[HSE06] inverse perovskite Sr3GeO (space group #62), at 4 GPa: n(193 nm) = 1.319, imaginary refractive index (193 nm) = 1.361
[PBEsol] NaCdF3 (space group #221): n(193 nm) = 1.479, imaginary refractive index (193 nm) = 0.486, static refractive index n(0) averaged over directions = 1.497, birefringence (n_e − n_o) = 0.000
[rev-vdW-DF2] ordered Sn0.5Si0.5C3 (space group #38), +2% uniaxial strain along [010]: n(193 nm) = 1.217, imaginary refractive index (193 nm) = 1.079
[r²SCAN] Fe2Co3Ge (space group #164): n(193 nm) = 1.887
[PBEsol] In2AlF6 (space group #12): n(193 nm) = 1.405, imaginary refractive index (193 nm) = 1.023, wavenumber of the lowest-lying optical phonon at the Brillouin zone centre (negative if imaginary) = 68.15 1/cm
[r²SCAN] ordered Pt2CuIn0.5Ga0.5 (space group #139) (remark: doubtful: two programs disagree under PBEsol): n(193 nm) = 1.852
[mBEEF] gallium(III) selenide (Ga2Se3) (space group #62), on the lattice of Sb2Se3 (remark: doubtful): n(193 nm) = 1.875, imaginary refractive index (193 nm) = 1.887 [experimental value: unstrained Ga2Se3 (F-43m): refractive index 2.7 (Wemple-DiDomenico fit to the index from reflectance below the gap)]
[PBEsol] PdIn2F5 (space group #123), +2% biaxial strain in the (001) plane, other dimensions held: n(193 nm) = 1.213, imaginary refractive index (193 nm) = 1.523
[r²SCAN] BaCdNH (space group #186) (remark: doubtful: two programs disagree under PBEsol): n(193 nm) = 1.868
[DD-r2SCANH] ordered Ga0.8Al0.2P (space group #119), at 4.5 GPa (remark: doubtful): n(193 nm) = 2.155
[PBEsol] HfGeO4 (space group Cmmm) (remark: doubtful: two programs disagree under PBEsol): n(193 nm) = 2.279
[PBEsol] Ta5AgIn4 (space group #123), at 4 GPa: n(193 nm) = 1.963, imaginary refractive index (193 nm) = 2.623